Calculated properties

compound, symmetry, functional, remark, result, experimental value
monoclinic K₃GdF₆, "P2₁/c, No. 14", PBE+D3, the highest polar mode's, transverse optical phonon frequency at the Γ point 365 cm^-1, -
Tl6SeI4, P4/mnc, r²SCAN, -, lattice parameter along the a axis 9.333 angstrom; cell parameter along the c axis 9.864 angstrom, "a = 9.18, c = 9.68 Å"
tetragonal uranium diarsenide, "P4/nmm, No. 129", HSEsol, -, site-resolved spin magnetic moment of U 1.90 μB, "ordered moment = 1.6 μB (for U, 4.2 K)"
indium(III) antimonide-I, -, r2SCAN0, without LO-TO splitting, highest Γ-point phonon frequency 183 cm^-1, "highest zone-centre phonon = 179.6 cm⁻¹ (zincblende, 300 K, polarized micro-Raman)"
orthorhombic Cs₂AgF₄, "Cmce, No. 64", optB86b-vdW, in its own antiferromagnetic order, magnetization M 0.0 Bohr magnetons per atom, saturation moment per atom = 0.1286 μB (saturation magnetization)
monoclinic calcium titanosilicate, "C2/c, No. 15", HSEsol, -, calculated lowest direct bandgap 4.89 eV, -
MnWO4, P2/c, r2SCAN+D3, D3 may have made this false, bulk modulus K 144 GPa, "bulk modulus = 131 GPa (single crystal, high-pressure single-crystal diffraction of Macavei and Schulz)"
cubic aluminium nitride, "F-43m, No. 216", MS2, -, lattice parameter along the a axis 4.364 angstrom, "a = 4.38 Å (zincblende, metastable polytype)"
Ag3CuS2, I41/amd, r2SCAN+D4, -, mean atomic volume 18 A^3/atom, volume = 18.41 Å³/atom (diffraction)
α-Ti, P63/mmc, HSEsol, -, shear modulus (isotropic average) 73.5 GPa; E_iso 186 GPa; isotropic Poisson's ratio 0.267; stiffness matrix element C11 232 GPa; stiffness matrix element C12 88.4 GPa; stiffness matrix element C13 81.6 GPa, "shear modulus = 43.4 GPa (single crystal, Hill average of measured single-crystal constants), Young's modulus = 116 GPa (α, hcp, annealed), Poisson's ratio = 0.34 (>99% pure), C11 = 162.4 GPa (hcp, single crystal, 298 K), C12 = 92 GPa (hcp, single crystal, 298 K), C13 = 69 GPa (hcp, single crystal, 298 K)"
hexagonal Mn₅Si₃, -, PBEsol, -, mean atomic volume 11 A^3/atom, volume = 12.44 Å³/atom (diffraction)
NaBH4, P42/nmc, optB88-vdW, "in the model cell's axes, which needn't be the real crystal's", stiffness matrix element C11 43.5 GPa; stiffness matrix element C12 8.7 GPa; stiffness matrix element C13 12.0 GPa; stiffness matrix element C33 47.9 GPa; stiffness matrix element C44 9.4 GPa; stiffness matrix element C66 8.6 GPa, -